First-principles data

## monoclinic VCr3Ni3 (P21/m, monoclinic)
DFT (r2SCAN) results
maximum local magnetic moment: 2.55 μ_B
magnetization: 0.00 T
Fermi-level spin polarization magnitude: 0.00 %

## rhombohedral NiAl3O6 (R3, rhombohedral)
DFT (r2SCAN) results
maximum local magnetic moment: 0.86 μ_B
magnetization: 0.13 T
FM stabilisation energy against the most favourable competing order: 1 meV per magnetic atom

## trigonal Sr3TaO5 (P-3, trigonal)
DFT (r2SCAN) results
maximum local magnetic moment: 0.06 μ_B
magnetization: 0.01 T
Fermi-level spin polarization magnitude: 7 %

## tetragonal TiAu6 (P4/n, tetragonal)
DFT (r2SCAN) results
remark: the magnetic order is undecided
maximum local magnetic moment: 0.65 μ_B
magnetization: 0.01 T
Fermi-level spin polarization magnitude: 16 %
FM stabilisation energy against the most favourable competing order: -1 meV per magnetic atom

## orthorhombic Y8Si (Cmcm, orthorhombic)
DFT (r2SCAN) results
maximum local magnetic moment: 0.57 μ_B
magnetization: 0.00 T
Fermi-level spin polarization magnitude: 0.00 %

## orthorhombic CdFe2Te4 (Pmn21, orthorhombic)
DFT (r2SCAN) results
maximum local magnetic moment: 3.43 μ_B
magnetization: 0.00 T
FM stabilisation energy against the most favourable competing order: -396 meV per magnetic atom

## orthorhombic CuTiS2 (Pmn21, orthorhombic)
r²SCAN+rVV10 results
remark: the magnetic order is undecided
maximum local magnetic moment: 0.24 μ_B
magnetization: 0.00 T
Fermi-level spin polarization magnitude: 0.00 %
FM stabilisation energy against the most favourable competing order: -2 meV per magnetic atom

## orthorhombic Mo6FeCo2B6 (Immm, orthorhombic)
DFT (r2SCAN) results
maximum local magnetic moment: 1.85 μ_B
magnetization: 0.00 T
Fermi-level spin polarization magnitude: 0.00 %
FM stabilisation energy against the most favourable competing order: -47 meV per magnetic atom

## monoclinic ZrCoPd2 (Pc, monoclinic)
DFT (r2SCAN) results
remark: the magnetic order is undecided
maximum local magnetic moment: 1.73 μ_B
magnetization: 0.18 T
Fermi-level spin polarization magnitude: 19 %
FM stabilisation energy against the most favourable competing order: 0.0 meV per magnetic atom

## CaCuMgVSe4 (Pnma)
DFT (r2SCAN) results
remark: the magnetic order is undecided
maximum local magnetic moment: 2.01 μ_B
magnetization: 0.14 T
Fermi-level spin polarization magnitude: 100 %
FM stabilisation energy against the most favourable competing order: 2 meV per magnetic atom

## tetragonal RbN (P4/nmm, tetragonal)
DFT (r2SCAN) results
remark: the magnetic order is undecided
maximum local magnetic moment: 0.15 μ_B
magnetization: 0.01 T
Fermi-level spin polarization magnitude: 3 %

## hexagonal Mn2Rh12P7 (P-6, hexagonal)
DFT (r2SCAN) results
maximum local magnetic moment: 4.33 μ_B
magnetization: 0.39 T
Fermi-level spin polarization magnitude: 31 %
FM stabilisation energy against the most favourable competing order: 7 meV per magnetic atom

## rhombohedral ferric selenide (R-3c, rhombohedral)
DFT (r2SCAN) results
remark: the magnetic order is undecided
maximum local magnetic moment: 3.45 μ_B
magnetization: 0.00 T

## L10 NiPt (P4/mmm, tetragonal)
DFT (r2SCAN) results
maximum local magnetic moment: 0.93 μ_B
magnetization: 0.54 T
Fermi-level spin polarization magnitude: 58 %
FM stabilisation energy against the most favourable competing order: 4 meV per magnetic atom
expt.: Ni0.5Pt0.5 (alloy, Fm-3m): ordered moment 0.28 μB (for Ni, magnetic diffuse neutron scattering), saturation moment per atom 0.22 μB (average moment per atom)

## MnCo3Ga4 (I4/mmm)
DFT (r2SCAN) results
maximum local magnetic moment: 2.90 μ_B
magnetization: 0.00 T
Fermi-level spin polarization magnitude: 0.00 %
FM stabilisation energy against the most favourable competing order: -35 meV per magnetic atom

## monoclinic BaMnTaN3 (C2/c, monoclinic)
DFT (r2SCAN) results
maximum local magnetic moment: 3.87 μ_B
magnetization: 0.00 T
FM stabilisation energy against the most favourable competing order: -70 meV per magnetic atom